{"compound": "NiSi", "space_group": "P63/mmc", "experimental value": "NiSi (Pnma): volume 12.15 Å³/atom (diffraction)", "method": "PBEsol", "mean atomic volume [Å3/atom]": 15.0}
{"compound": "PbV2SnO6", "space_group": "Fm-3m", "method": "PET-OMat-S (machine-learned potential)", "isotropic aggregate VP [km s⁻¹]": 5.710, "S-wave velocity of the polycrystalline material [km s⁻¹]": 2.684, "Debye characteristic temperature from elastic data [K]": 391.4}
{"compound": "K2OsCl3Br3", "space_group": "Fmm2", "method": "r2SCAN", "magnetic moment per atom [Bohr magnetons per atom]": 0.22}
{"compound": "YInAlN3", "space_group": "I4mm", "method": "PBE", "mass density [g cm⁻³]": 6.071, "nearest-neighbor distance averaged over all atoms [Å]": 2.100, "a-axis lattice constant [Å]": 3.335, "c lattice constant [Å]": 13.41, "mean bond length between the Al site and its 6 nearest neighbours [Å]": 2.252}
{"compound": "chalcopyrite MgGeAs2", "method": "MACE-MPA-0 (machine-learned potential)", "G_VRH [GPa]": 19.97, "Young's modulus (Voigt–Reuss–Hill average) [GPa]": 53.56, "single-crystal elastic constant C11 [GPa]": 80.66, "single-crystal elastic constant C12 [GPa]": 52.85, "single-crystal elastic constant C13 [GPa]": 47.58, "single-crystal elastic constant C33 [GPa]": 59.55}
{"compound": "GaBAsBi", "space_group": "R3m", "method": "rev-vdW-DF2", "mean atomic volume [Å3/atom]": 21.2}
{"compound": "MoSeTe", "system": "sheet, +2.4% biaxial strain in its plane", "method": "PBE", "strain energy [meV per atom]": 12.89, "average in-plane stress σ2D (+ tensile, − compressive) [N/m]": 2.542}
{"compound": "Ta2TiVC4", "space_group": "C2/m", "system": "-1.2% strain applied along the [010] axis", "method": "PBEsol", "longest Ta bond length in the first coordination shell [Å]": 2.206, "average strain perpendicular to the loading direction [%]": 0.288}
{"compound": "Li4Ga4SSe7", "space_group": "P3m1", "method": "r2SCAN", "remark": "doubtful: it includes the strain energy of another functional's geometry", "formation energy per atom [eV/atom]": -0.60}
{"compound": "BaSi2", "space_group": "I4_1/amd", "experimental value": "BaSi2 (P-3m1): volume 25.20 Å³/atom (diffraction)", "method": "CHGNet 0.3.0 (machine-learned potential)", "mean atomic volume [Å3/atom]": 25.8}
{"compound": "Cr2C", "space_group": "P-31m", "method": "PBE", "formation energy per atom [eV/atom]": -0.12}
{"compound": "ScCdInO4", "space_group": "Imma", "system": "-1.5% uniaxial strain along [100]", "method": "PBE", "remark": "doubtful", "directionally averaged hole effective mass (harmonic mean) [m₀]": 2.879}
{"compound": "ordered Zr0.5Ti0.5O2", "space_group": "Pnc2", "experimental value": "Zr0.5Ti0.5O2 (alloy, Pbcn): band gap 3.65 eV (diffuse reflectance at room temperature)", "method": "GW (G0W0 from PBE)", "theoretical Eg [eV]": 4.81}
{"compound": "CuZnInSb2", "space_group": "Pmmm", "system": "at a pressure of 1.5 GPa", "method": "PBE", "theoretical Eg [eV]": 0.00}
{"compound": "CaBi3", "space_group": "Pm-3m", "method": "PBEsol", "formation energy per atom [eV/atom]": -0.43}
{"compound": "LaNiSi", "space_group": "I41md", "method": "LDA", "mean atomic volume [Å3/atom]": 19.3}
{"compound": "Au4SnSb", "space_group": "R3", "system": "at 8 GPa", "method": "LAK", "mean density of states in a window of roughly ±0.2 eV centred on EF [states/eV per atom]": 0.308}
{"compound": "SbAlP2", "space_group": "P-4m2", "method": "PBEsol", "mean density of states in a window of roughly ±0.2 eV centred on EF [states/eV per atom]": 0.375, "avg. Fermi velocity vF [10⁵ m/s]": 5.163}
{"compound": "cuprite Cu2O", "system": "-1.5% strain applied along the [001] axis", "experimental value": "unstrained Cu2O (Pn-3m): volume 12.96 Å³/atom (diffraction)", "method": "PBE", "mean atomic volume [Å3/atom]": 13.4}
{"compound": "SiSn", "space_group": "R3m", "system": "-1% biaxial strain in the (0001) plane", "method": "GFN1-xTB (tight binding)", "mean atomic volume [Å3/atom]": 27.1}
{"compound": "beta-NiAl", "experimental value": "volume 11.96 Å³/atom (diffraction)", "method": "PBEsol", "mean atomic volume [Å3/atom]": 11.7}
{"compound": "Ga2Al2GeO8", "space_group": "C2/m", "system": "at 1.5 GPa", "method": "PBEsol", "mean atomic volume [Å3/atom]": 10.2}
{"compound": "ZrTa4C5", "space_group": "R-3m", "method": "r2SCAN", "theoretical Eg [eV]": 0.00}
{"compound": "KO3Br", "space_group": "R3m", "method": "PBE", "softest optical mode frequency at q = 0 (negative if unstable) [1/cm]": 73.46}
{"compound": "CoCu3", "space_group": "Cmmm", "system": "+3% strain applied along the [100] axis", "method": "SevenNet-0 (machine-learned potential)", "strain energy [meV per atom]": 3.337, "axial stress under uniaxial loading (tensile positive) [GPa]": 2.825}
{"compound": "Hf4Ni7Ge6", "space_group": "Im-3m", "method": "PET-OMat-S (machine-learned potential)", "B0 [GPa]": 160}
{"compound": "CuGaSe2", "space_group": "I4_1/amd", "method": "PBE", "mean density of states in a window of roughly ±0.2 eV centred on EF [states/eV per atom]": 0.392}
{"compound": "TaNbO5", "space_group": "Cm", "system": "under biaxial strain of -1.5% in the (001) plane", "method": "r2SCAN", "mean atomic volume [Å3/atom]": 17.2}
{"compound": "Cd4SnGeSi2N8", "space_group": "P1", "method": "PBEsol", "mass density [g cm⁻³]": 6.461, "nearest-neighbor distance averaged over all atoms [Å]": 1.911, "a-axis lattice constant [Å]": 5.424, "unit-cell parameter b [Å]": 5.588, "c lattice constant [Å]": 6.862, "mean bond length between the Cd site and its 4 nearest neighbours [Å]": 2.265}
{"compound": "TiO2(B)", "space_group": "C2/m", "experimental value": "TiO2 (P42/mnm): volume 10.41 Å³/atom (diffraction)", "method": "GFN1-xTB (tight binding)", "mean atomic volume [Å3/atom]": 10.6}
{"compound": "TiVO4", "space_group": "I-4m2", "method": "PW91", "magnetic moment per atom [Bohr magnetons per atom]": 0.17}
{"compound": "Ni4Ag5Sn3", "space_group": "P3m1", "method": "PBEsol", "mass density [g cm⁻³]": 10.03, "nearest-neighbor distance averaged over all atoms [Å]": 2.621, "a-axis lattice constant [Å]": 4.418, "c lattice constant [Å]": 11.07, "d_avg (Ag site to first-shell neighbours) [Å]": 2.887}